Benchmark for BaCu2As2 (I4/mmm)

Lattice constant a. Calculations give 4.183 Å with PBEsol, 4.271 Å with PBE and 4.208 Å with r²SCAN. In the lab it is 4.446 Å.

Lattice constant c. Calculations give 11.74 Å with r²SCAN, 11.32 Å with PBEsol and 11.52 Å with PBE. Measurements give 10.07 Å and 10.073 Å (ThCr2Si2 type, single crystal, 300 K, single-crystal X-ray diffraction).